zirconium chloride ZrCl, isolated sheet, biaxial in-plane strain ε = +1.6% by GGA-PBE → work function 3.76 eV
Ta2Si4C5 (R-3m), at 3 GPa by rVV10 → change in volume -1.731 %
manganese telluride MnTe (I4̄m2, tetragonal) by r²SCAN → net magnetic moment 0.00 μB per atom
intermetallic SmY (P6₃/mmc, hexagonal) by GGA-PBEsol (remark: not the ground state) → elastic constant C12 22.49 GPa, elastic constant C13 9.72 GPa, elastic constant C33 62.99 GPa, elastic constant C44 16.80 GPa, largest spin moment on one atom 5.985 μB, Poisson's ratio (Hill average) 0.235
indium niobium oxide InNbO₄ (Cmmm, orthorhombic), under 15 GPa pressure by GGA-PBEsol → lattice constant a 6.605 Å, lattice constant b 6.724 Å, lattice constant c 3.090 Å, density 6.575 g/cm³, mean distance to the nearest neighbour 1.963 Å, shortest distance from In to another atom 2.079 Å
barium lead hafnium oxide BaPbHf₂O₆ (I4mm, tetragonal) by r²SCAN → mean electron effective mass 0.44 electron masses
tungsten molybdenum oxide W₂MoO₉ (Cmmm, orthorhombic), ε_[010] = -0.75%, uniaxial by PET-OMat-S (machine-learned potential) → volume 15.4 Å³ per atom
wurtzite CdTe (P63mc) by Stillinger-Weber (force field) (remark: without LO-TO splitting) → highest zone-center phonon frequency 204 cm⁻¹ [lab value: CdTe (F-43m): highest zone-centre phonon 141 cm⁻¹ (Raman scattering)]
ZnCd₅SSe₅ (Cm, monoclinic) by GGA-PBE → mean electron effective mass 0.07 electron masses
InNi2BiSb2 (R3m), on the lattice of InAu2BiSb2 by GGA-PBE → mean distance to the nearest neighbour 2.750 Å
yttrium scandium indium nitride YSc₆InN₈ (Pmm2, orthorhombic) by GGA-PBE → lattice constant a 3.249 Å, lattice constant b 4.608 Å, lattice constant c 12.98 Å, density 5.004 g/cm³, mean distance to the nearest neighbour 2.256 Å, shortest distance from Sc to its first shell of neighbours 2.219 Å
intermetallic Cu₂AuAl (Fm3̄m, cubic), under 7.5 GPa pressure by PET-OMat-S (machine-learned potential) (remark: without LO-TO splitting) → highest zone-center phonon frequency 252 cm⁻¹
intermetallic Ti₃MoCo₈ (R3m, rhombohedral) by SevenNet-l3i5 (machine-learned potential) → volume 12.2 Å³ per atom
B4 MgO by r²SCAN → lowest optical phonon at the zone centre (negative if imaginary) 197.5 cm⁻¹
BiAl3O6 (R3) by MACE-MPA-0 (machine-learned potential) → lowest optical phonon at the zone centre (negative if imaginary) 123.6 cm⁻¹
titanium niobium oxide TiNbO₄ (I4̄m2, tetragonal) by r²SCAN → density of states within about 0.2 eV of the Fermi level 0.405 states/eV per atom, spin polarisation near the Fermi level 75.72 %, largest spin moment on one atom 0.400 μB, energy relative to the P-421m structure 24.24 meV/atom